When CsIO₃ (cesium iodate) (I4̄3m) is calculated with HSE06, the theoretical least direct gap is 4.21 eV and the theoretical band gap with spin-orbit coupling is 3.93 eV. Experimentally, CsIO3 (R3m) has a band gap of 4.2 eV (powder).
When ZnSb2 (Pna21) is calculated with HSE06, the theoretical least direct gap is 1.38 eV.
We ran HSE06 on SnPO₃F (tin(II) monofluorophosphate) (Pnma) and found that its theoretical least direct gap is 4.91 eV.
When SrGa₄As₄ (P3̄m1) is calculated with r²SCAN, the theoretical least direct gap is 0.28 eV.
We ran HSE06 on CaBiO2Br (I4mm) and found that its theoretical least direct gap is 3.48 eV.
We ran HSE06 on PbTi(BO₃)₂ (R3̄) and found that its theoretical least direct gap is 4.16 eV, its theoretical band gap with spin-orbit coupling is 3.97 eV, its density is 5.40 g/cm³ and its energy above competing phases is 15 meV/atom.
We ran HSE06 on SrCuSeF (P4/nmm) and found that its theoretical least direct gap is 2.49 eV. In experiments on SrCuSeF (P4/nmm), the band gap is 2.8 eV (film, UV-vis-NIR optical transmission).
We ran HSE06 on LiNbRhTl (F4̄3m) and found that its theoretical least direct gap is 1.42 eV.
We ran HSE06 on PbI₂ (lead iodide) (Fd3̄m) and found that its theoretical least direct gap is 3.41 eV. Measurements on PbI2 (P-3m1) find a band gap of 2.32 eV (298 K, direct).
When CsBiCl2F2 (Cmcm) is calculated with HSE06, the theoretical least direct gap is 5.29 eV.
When inverse spinel magnesium indium oxide (Imma) is calculated with HSE06, the theoretical least direct gap is 3.01 eV, the density is 6.04 g/cm³ and the energy above competing phases is 23 meV/atom.
We ran HSE06 on SnGe₂O₅ (P1̄) and found that its theoretical least direct gap is 3.43 eV.
We ran HSE06 on CaMg₂GaN₃ (Imm2) and found that its theoretical least direct gap is 2.50 eV.
We ran HSE06 on Ba₄GeTe₂ (I4̄2d) and found that its theoretical least direct gap is 1.05 eV.
We ran HSE06 on CaMgGe (P4/nmm) and found that its theoretical least direct gap is 0.55 eV.
We ran HSE06 on Mg₅TaO₃N₃ (C2/m) and found that its theoretical least direct gap is 3.41 eV and its theoretical band gap with spin-orbit coupling is 2.76 eV.